Simulation summary

[DFT-PBE] LiSbSe₂ (P3m1): theoretical smallest direct gap = 0.565 eV
[PET-OMAD-S (machine-learned potential)] PbZnSTe (Pmmn) (remark: without LO-TO splitting): highest zone-center phonon frequency = 180 cm⁻¹
[DFT-PBE] Fe3Co (P4/mmm): formation energy = -0.05 eV per atom
[SevenNet-l3i5 (machine-learned potential)] RbLaSn₂O₆ (I-42m): lowest optical phonon at the zone centre (negative if imaginary) = -106.0 cm⁻¹
[HSEsol] Na₂F₃ (R-3c): theoretical band gap = 0.00 eV
[mBJ] Hf₂ZrGe₂O₁₀ (R3m): theoretical band gap = 3.33 eV
[DFT-PBE] Au₄InBi (P-6m2), at 8 GPa: volume = 19.8 Å³ per atom
[PET-OMat-S (machine-learned potential)] CdZnS₂ (P-6m2), starting from the Amm2 structure: volume = 22.7 Å³ per atom
[WC] In₂GaAl₂P₅ (Cm), biaxially strained by -2% in the (010) plane: theoretical smallest direct gap = 1.722 eV
[DFT (LDA)] ScAl₅N₆ (R3): lattice constant a = 5.503 Å, lattice constant c = 14.78 Å, density = 3.391 g/cm³, mean distance to the nearest neighbour = 1.894 Å, shortest distance from N to its first shell of neighbours = 1.857 Å, longest distance from N to its first shell of neighbours = 2.066 Å
[MACE-MPA-0 (machine-learned potential)] HfTiSi4 (F222), +2% uniaxial strain along [001], other dimensions held: energy relative to the unstrained cell = 6.389 meV/atom, uniaxial stress, positive in tension = 6.548 GPa
[DFT-PBE] Ta₂NbN₃ (P-6), biaxially strained by -1.5% in the (10-10) plane: theoretical band gap = 0.00 eV
[DFT-PBE] Sc₃AlO₆ (R3): theoretical band gap = 4.31 eV
[PET-MAD-S 1.6 (machine-learned potential)] alpha-Sn (Fd-3m), at 2 GPa: volume = 34.0 Å³ per atom [experiment: Sn (Fd-3m) at ambient pressure: volume 34.19 Å³/atom (diffraction)]
[DFT-PBE] TaNbP₂ (C2), biaxially strained by -1% in the (010) plane: longest distance from Nb to its first shell of neighbours = 2.533 Å, strain normal to the (010) plane = 0.943 %
[DFT-PBEsol] In₂Al₃P₂As₃ (R3m): theoretical smallest direct gap = 0.889 eV
[MACE-MPA-0 (machine-learned potential)] K₂FeCoSe₄ (C2) (remark: without LO-TO splitting): highest zone-center phonon frequency = 256 cm⁻¹
[DFT (r2SCAN)] SnSi₃O₈ (C2/m) (remark: doubtful: it includes the strain energy of another functional's geometry): formation energy = -2.58 eV per atom
[PBE0@PBE] hafnium zirconate (P2₁), biaxially strained by -1.2% in the (001) plane: theoretical smallest direct gap = 6.502 eV
[rev-vdW-DF2] tetragonal PbTiO3 (P4mm): volume = 12.8 Å³ per atom [experiment: volume 12.62 Å³/atom (298 K, diffraction)]
[DFT-PBEsol] Mg₃Hg₃Se₂Te₄ (P3m1), lattice parameters set to Cd₃Hg₃Se₂Te₄ values (remark: doubtful: the gap is so narrow that the bands may be crossed or inverted): theoretical smallest direct gap = 0.061 eV
[DFT-PBE] Hf₃TiO₈ (P-4m2), at 4 GPa: change in volume = -2.275 %
[HSE06@PBE] Mg₂GeSiN₄ (Pc): theoretical band gap = 4.78 eV
[DFT (r2SCAN)] YInAlN₃ (P3m1), lattice parameters set to ScInAlN₃ values: theoretical band gap = 1.85 eV